DFT results

Calculations on ordered AlAs₀.₈Sb₀.₂ (I4̄m2) (+0.5% isotropic strain within the (001) plane) with DFT-PBEsol (remark: doubtful) yield a one-third of the trace of the high-frequency dielectric tensor of 10.30.
Calculations on Ca₂NCl (R3̄m) (uniaxial strain ε = -1% along [0001]) with DFT-r2SCAN yield a one-third of the trace of the high-frequency dielectric tensor of 4.326.
With DFT-PBE, we obtain for orthorhombic KNbO₃ (+3% [001]/[010] shear strain) a one-third of the trace of the high-frequency dielectric tensor of 5.160 and a lowest ω_opt(Γ) (< 0 if imaginary) of 27.54 cm-1. In experiments on unstrained KNbO3 (Amm2), the electronic permittivity is 4.69.
With DFT-PBE, we obtain for ordered KInI₀.₅Cl₀.₅Br (P4mm) a one-third of the trace of the high-frequency dielectric tensor of 4.130.
With DFT-PBE, we obtain for LaAlO3 (Imma) a one-third of the trace of the high-frequency dielectric tensor of 4.704 and a mean long-wavelength refractive index of 2.169. As measured, LaAlO3 (R-3c) has a refractive index of 2 (single crystal, at 611 nm). As measured, LaAlO3 (phase not stated) has an electronic permittivity of 4.
With PBE+D4, we obtain for AgI (silver iodide) (F4̄3m) (+3% (001) biaxial strain, out-of-plane dimension fixed) a one-third of the trace of the high-frequency dielectric tensor of 4.907 and a mean long-wavelength refractive index of 2.215. In experiments on unstrained AgI (sphalerite, F-43m), the refractive index is 2.22 (at 589 nm). In experiments on unstrained AgI (zincblende, F-43m), the electronic permittivity is 4.9.
Calculations on BP (F-43m) (on the lattice of BAs) with DFT (LDA) yield a one-third of the trace of the high-frequency dielectric tensor of 9.383, a mean long-wavelength refractive index of 3.063 and a birefringence n∥ − n⊥ relative to the optic axis of 0.000. Measurements on unstrained BP (F-43m) find a refractive index of 3.32 (at 488 nm, 298 K, Brewster angle). Measurements on unstrained BP (zinc-blende, F-43m) find an electronic permittivity of 8.2.
Calculations on Cs3Sb2I9 (P-3m1) (+2.4% biaxial strain in the (0001) plane) with DFT-PBE yield a one-third of the trace of the high-frequency dielectric tensor of 4.936 and a mean long-wavelength refractive index of 2.222.
With DFT-PBEsol, we obtain for HfGeO4 (P-4m2) (remark: doubtful) a one-third of the trace of the high-frequency dielectric tensor of 5.784 and a mean long-wavelength refractive index of 2.405.
Calculations on InGaAlP₃ (indium gallium aluminum phosphide) (P3m1) (+2% isotropic strain within the (0001) plane) with DFT-PBEsol (remark: doubtful) yield a one-third of the trace of the high-frequency dielectric tensor of 10.33 and a mean long-wavelength refractive index of 3.214.
With r²SCAN+D3(BJ), we obtain for Sc2InN3 (P-3m1) a one-third of the trace of the high-frequency dielectric tensor of 8.477 and a mean long-wavelength refractive index of 2.912.
With r²SCAN+D3(BJ)-ATM, we obtain for ZrSiC₂ (P3m1) (+1.6% isotropic strain within the (0001) plane) (remark: doubtful) a one-third of the trace of the high-frequency dielectric tensor of 12.43 and a mean long-wavelength refractive index of 3.525.
With DFT-PBE, we obtain for CuPt-ordered Ga2PAs (R3m) (remark: doubtful) a one-third of the trace of the high-frequency dielectric tensor of 12.73 and a mean long-wavelength refractive index of 3.568.
Calculations on 2H-GaP (uniaxial strain ε = +0.8% along [112̄0]) with DFT-PBEsol (remark: doubtful) yield a one-third of the trace of the high-frequency dielectric tensor of 10.42 and a mean long-wavelength refractive index of 3.227. In experiments on unstrained GaP (F-43m), the electronic permittivity is 9.075 (single crystal). In experiments on unstrained GaP (zincblende, F-43m), the refractive index is 3.36 (300 K).
With DFT-PBE, we obtain for ordered Zr₀.₅Hf₀.₅S₂ (P4̄m2) (remark: doubtful) a one-third of the trace of the high-frequency dielectric tensor of 12.84.
With DFT-PBEsol, we obtain for layered hexagonal ScN (uniaxial strain ε = -2% along [0001]) (remark: doubtful) a one-third of the trace of the high-frequency dielectric tensor of 8.339 and a mean long-wavelength refractive index of 2.888. Experimentally, ScN (Fm-3m) has an electronic permittivity of 8.3 (film, spectroscopic ellipsometry). Experimentally, unstrained ScN (Fm-3m) has a refractive index of 2.46.
With DFT-r2SCAN, we obtain for AgTaO₃ (silver tantalum oxide) (R3̄c) a one-third of the trace of the high-frequency dielectric tensor of 5.941, a mean long-wavelength refractive index of 2.438 and a birefringence n∥ − n⊥ relative to the optic axis of -0.003.
Calculations on ordered Mg₀.₅Zn₀.₅O (R3̄m) (+2% isotropic strain within the (0001) plane) with DFT (LDA) yield a one-third of the trace of the high-frequency dielectric tensor of 4.257, a mean long-wavelength refractive index of 2.063 and a birefringence n∥ − n⊥ relative to the optic axis of -0.032.
With r²SCAN+D3(BJ)-ATM, we obtain for C (R3̄) a one-third of the trace of the high-frequency dielectric tensor of 7.101, a mean long-wavelength refractive index of 2.665 and a birefringence n∥ − n⊥ relative to the optic axis of -0.055. Experimentally, C (diamond, Fd-3m) has an electronic permittivity of 5.7 (square of refractive index) and a refractive index of 2.42 (at 514.5 nm). Experimentally, C (graphite, P63/mmc) has a size of the birefringence of 0.5 (single crystal).
With DFT (LDA), we obtain for MgTe (F-43m) a one-third of the trace of the high-frequency dielectric tensor of 5.618, a mean long-wavelength refractive index of 2.370 and a birefringence n∥ − n⊥ relative to the optic axis of 0.000.
With DFT-PBE, we obtain for ordered GaP₀.₆As₀.₄ (R3m) (remark: doubtful) a one-third of the trace of the high-frequency dielectric tensor of 11.87 and a mean long-wavelength refractive index of 3.445.
Calculations on 4H-SiC (P6₃mc) (uniaxial strain ε = +1.6% along [11̄00]) with DFT-r2SCAN yield a one-third of the trace of the high-frequency dielectric tensor of 6.652. In experiments on unstrained SiC (4H, P63mc), the electronic permittivity is 6.78 (along c).
Calculations on In₅AlP₆ (indium aluminum phosphide) (P4̄m2) (P = 3 GPa) with DFT-PBEsol (remark: doubtful) yield a one-third of the trace of the high-frequency dielectric tensor of 10.47 and a mean long-wavelength refractive index of 3.236.
With DFT-PBEsol, we obtain for AlNbO₄ (aluminum niobium oxide) (P4̄m2) a one-third of the trace of the high-frequency dielectric tensor of 6.127 and a lowest ω_opt(Γ) (< 0 if imaginary) of 29.28 cm-1.